Computed values

With r2SCAN meta-GGA, we obtain for ZnB2O4 in R-3 a modulus of rigidity of 102 GPa and an elastic modulus of 268 GPa.

Calculations on FeRu2Ta(331) surface in No. 225 with r2SCAN meta-GGA yield a specific surface energy of 3.02 J/m2.

Calculations on InAl2Te3 in C2/m with HSE06+D3 yield a calculated band gap of 1.13 eV.

Calculations on CuHg2 in No. 71 with r2SCAN meta-GGA yield a ΔE_f of 0.19 eV per atom.

With r2SCAN meta-GGA, we obtain for F15KTa2Zn2 in No. 167 a ΔE_f of -3.19 eV per atom.

Calculations on GaIr2O6 in No. 65 with r2SCAN meta-GGA yield a largest atom-resolved magnetic moment of 0.59 Bohr magnetons, a magnetization of 0.00 T, a modulus of the electron spin polarization P(E_F) of 0.00 % and a ferromagnetic stabilization energy relative to the lowest competing magnetic order of -38 meV per magnetic atom.

Calculations on MgZnAl2GeTe3 in Pmm2 with derived from a search for surface states (r²SCAN) yield a bulk bandgap retention at the surface with a semilocal functional of 45 %.

Calculations on Ag3AuLi4PtSn3 in No. 156 with r2SCAN meta-GGA yield a magnetic moment per atom of 0.00 μB/atom.

Calculations on CsCuS4 in No. 19 with HSEsol yield a magnetic moment per atom of 0.00 μB/atom.

Calculations on N6Tb5Zr(40-1) surface in No. 12 with r2SCAN meta-GGA yield a specific surface energy of 1.54 J/m2.

Calculations on SbTeZn(301) surface in No. 62 with r2SCAN meta-GGA yield a specific surface energy of 0.17 J/m2.

Calculations on LiNaO21Si10 in No. 2 with r²SCAN+rVV10 yield a modulus of rigidity of 33 GPa and an elastic modulus of 76 GPa.

Calculations on Hf2MnAl3 in R-3m with r2SCAN meta-GGA yield a crystallographic density D_x of 8.06 g/cm3, an E_compound − E_competing phases of 8 meV atom⁻¹, an energy of cohesion of 4.94 eV per atom and a density of states at the Fermi level of 0.67 per eV per atom.

With HSE06 hybrid DFT, we obtain for Ce7O24Pa2Pt2Y2 in No. 71 a calculated direct band gap of 1.87 eV.

Calculations on Zn2(NH2)F3 in Amm2 with r2SCAN meta-GGA yield a magnetic moment per atom of 0.00 μB/atom.

With r²SCAN+rVV10, we obtain for Ga2KS4Tl in No. 15 a bulk elastic modulus of 37 GPa.

With r2SCAN meta-GGA, we obtain for AlOsRu6Zr6(02-21) surface in No. 148 a specific surface energy of 2.55 J/m2.

Calculations on GaRhZn2(001) surface in No. 67 with r²SCAN+rVV10 yield a specific surface energy of 1.58 J/m2.

Calculations on CrN2Ti in No. 166 with r2SCAN meta-GGA yield a ΔE_f of -1.37 eV per atom.

Calculations on IMn2Pd5 in No. 115 with r2SCAN meta-GGA yield a largest atom-resolved magnetic moment of 4.23 Bohr magnetons, a magnetization of 0.01 T, a modulus of the electron spin polarization P(E_F) of 15 % and a ferromagnetic stabilization energy relative to the lowest competing magnetic order of -44 meV per magnetic atom.

With r2SCAN meta-GGA, we obtain for Br4Rb2Si(100) surface in No. 11 a specific surface energy of 0.10 J/m2.

Calculations on Y6IrO12 in R-3 with r²SCAN (on a learned potential's structures, which DFT didn't relax again where its forces were small, with any size correction from that potential's own relaxations) yield an oxygen vacancy migration energy for three-dimensional diffusion of 0.92 eV.

Calculations on GaLu4Te3 in No. 65 with DFT (PBEsol) yield a magnetic moment per atom of 0.00 μB/atom.

With r2SCAN meta-GGA, we obtain for Co16Si8Sr5 in No. 65 a crystallographic density D_x of 4.86 g/cm3, an E_compound − E_competing phases of 46 meV atom⁻¹, an energy of cohesion of 4.48 eV per atom and a density of states at the Fermi level of 0.37 per eV per atom.

With r²SCAN+rVV10, we obtain for ordered CdTe0.5Se0.25S0.25 in No. 121 a bulk elastic modulus of 50 GPa.

With r²SCAN+rVV10, we obtain for SeSiZr in No. 139 a volume of 18.5 Å^3/atom. Experiment gives SeSiZr (P4/nmm) a volume of 18.30 Å³/atom (diffraction).

With r2SCAN meta-GGA, we obtain for H7Ni8 in No. 225 a ΔE_f of 0.00 eV per atom.

With r2SCAN meta-GGA, we obtain for AlBaLiMgN4Si in No. 82 a magnetic moment per atom of 0.00 μB/atom.

With r2SCAN meta-GGA, we obtain for AlGaNi2Si in No. 156 a modulus of rigidity of 94 GPa and an elastic modulus of 237 GPa.

With r2SCAN meta-GGA, we obtain for NbO4Sc in No. 63 a volume of 14.2 Å^3/atom.

Calculations on AlCoGa(010) surface in No. 62 (spin-paired calculation) with r2SCAN meta-GGA yield an E_vac − E_F of 4.73 eV.

Calculations on O2PTh2(10-14) surface in No. 164 with DFT (PBEsol) yield a specific surface energy of 0.94 J/m2.